First-principles data

[r2SCAN+SOC] Y₃AuAl₃Si₂ in No. 157, neutral Si interstitial, 27-site supercell, all Δμ = 0 relative to the elemental phases (remark: doubtful: it includes the strain energy of another functional's geometry): formation energy = 3.15 eV
[GGA-PBEsol] Ti3TaIn2 in P-3m1 (remark: without LO-TO splitting): maximum zone-center phonon frequency (no LO-TO splitting) = 267 cm^-1
[vdW-DF-cx] ordered Hg₀.₂Zn₀.₈S₀.₆Se₀.₄ in No. 44, (010) slab, 7.9 Å thick: IP = 5.70 eV
[HSE] alpha-sodium monouranate, (100) slab, 8.5 Å thick: mean nearest-neighbour (NN) spacing = 2.091 Å, geometric slab thickness excluding atomic radii = 7.946 Å, shortest interatomic distance d_min = 1.866 Å
[PET-OMAD-S (machine-learned potential)] Ag3InGa2Se6 in C2/m: atomic volume = 20.3 Å³/atom
[SevenNet-l3i5 (machine-learned potential)] Ti₂GaC MAX phase in No. 194, vanadium at the Ga position, substitution level 1/8: substitution energy E_sub = 2.12 eV
[r2SCAN+D4] CsRbHOCl in No. 8, (010) slab, 8.6 Å thick: IP = 3.96 eV
[rMS-RPBEl] BaSe3 in Pc: calculated width of the largest electronic gap close to EF = 0.928 eV, calculated gap between the highest occupied and lowest unoccupied levels = 0.928 eV [lab value: BaSe3 (P-421m): band gap 1.6 eV (powder, optical absorption edge)]
[r2SCAN+rVV10] ordered Mn₃Ge₀.₅Si₀.₅ in No. 123, neutral Ge antisite on the Mn site (next to 8 Mn and 4 Si), calculated in a cell of 32 atoms: D(E) averaged from about 0.4 eV below to about 0.4 eV above EF = 0.632 states/eV per atom, spin polarization near the Fermi level = -33.42 %, total magnetic moment per cell = 59.72 Bohr magnetons, maximum local spin moment = 3.423 Bohr magnetons
[GGA-PBEsol] SrMg₂Zn₂Ge₂ in No. 166, Ga at the Ge position, substitution level 1/8: lattice constant a = 4.424 Å, unit cell dimension c = 25.00 Å, ⟨d⟩ from the doped site to its 10 NNs = 2.907 Å, relative change in volume per atom = 0.023 %
[optB86b-vdW] SrMg₂PtGe in No. 107, (100) slab, 6.6 Å thick: WF = 3.51 eV
[r2SCAN+rVV10+SOC] delta′-dititanium nitride in No. 141, Nb at the Ti position, substitution level 1/20: D(E) averaged from about 0.4 eV below to about 0.4 eV above EF = 0.465 states/eV per atom
[r²SCAN] Ag₄TeO₅ in No. 87, (001) slab, 3.9 Å thick: IP = 6.03 eV
[DFT-LDA] hexagonal gallium sesquisulfide, Se at the Ga position (site 1 of 2), substitution level 1/12 (remark: doubtful: it includes the strain energy of another functional's geometry): substitution energy E_sub = 3.31 eV
[SCAN+rVV10] AgHg₃SbO₆ in No. 167: calculated band gap = 0.98 eV
[WC] RuCoNi2 in P-6m2, (11-20) surface, 5.1 Å film: D(E) averaged from about 0.2 eV below to about 0.2 eV above EF = 1.603 states/eV per atom, spin polarization near the Fermi level = -42.49 %, maximum local spin moment = 1.942 Bohr magnetons
[EAM (force field)] TaFe₂Pt in No. 119: atomic volume = 13.3 Å³/atom
[HSE] Nb4ZnSi in P4/mcc, Ge substituting for Si, 1 in 4: D(E) averaged from about 0.4 eV below to about 0.4 eV above EF = 0.530 states/eV per atom
[HSE] CdZn5O6 in P31m, neutral O vacancy (site 3 of 3), 36-atom cell, from the pure elements (remark: doubtful: it includes the strain energy of another functional's geometry): formation energy = 3.60 eV
[GGA-PBEsol] FrYO₂ in No. 194: harmonic average of the effective mass of holes over crystal directions = 0.799 m_e, Voigt–Reuss–Hill shear modulus = 42.14 GPa, isotropic Young's modulus in the Voigt–Reuss–Hill (VRH) scheme = 108.8 GPa, elastic stiffness c11 = 191.1 GPa, elastic stiffness c12 = 59.23 GPa
[r²SCAN] W₂RuPt in No. 139, (100) slab, 7.8 Å thick (remark: doubtful): D(E) averaged from about 0.2 eV below to about 0.2 eV above EF = 0.862 states/eV per atom
[MACE-MPA-0+D3(BJ) (machine-learned potential)] Ga₂SSeTe in No. 9, (010) slab, 13.7 Å thick: surface energy σ = 0.68 J/m2
[GGA-PBEsol] NaLiSeO₄ in No. 82: formation energy per atom = -1.45 eV atom⁻¹
[GGA-PBEsol] K₈CoCuP₄ in No. 10: formation energy per atom = -0.20 eV atom⁻¹
[r2SCAN+rVV10] LaCoZn in No. 189, (101̄0) slab, 18.2 Å thick: WF = 2.75 eV
[DFT-LDA] B5PAs2Sb2 in Imm2, neutral Sb vacancy (site 1 of 2), 50-atom cell, from the pure elements (remark: doubtful: it includes the strain energy of another functional's geometry): formation energy = 5.10 eV
[HSE] MgCu₂SiS₂Se₂ in No. 5, N at the S position, substitution level 1/8: calculated width of the largest electronic gap close to EF = 1.881 eV, calculated gap between the highest occupied and lowest unoccupied levels = 0.000 eV
[HSE12s] ordered Hf₀.₅Zr₀.₅VSe₄ in No. 12: maximum local spin moment = 1.843 Bohr magnetons
[HISS] Ti3CuZn2 in P4/mmm, neutral Cu-on-Zn antisite, 24-atom cell: D(E) averaged from about 0.4 eV below to about 0.4 eV above EF = 0.735 states/eV per atom
[DFT-LDA] Sc₂CrH₆ in No. 225, (111) slab, 3.7 Å thick: IP = 3.47 eV
[HSE] Zn8S3Se4Te in Pm, neutral Zn vacancy (site 8 of 8), 32-atom cell, from the pure elements (remark: doubtful: it includes the strain energy of another functional's geometry): formation energy = 3.86 eV
[GGA-PBEsol] Y3PdCu2 in P4/mmm, (101) surface, 9.8 Å film: D(E) averaged from about 0.2 eV below to about 0.2 eV above EF = 0.944 states/eV per atom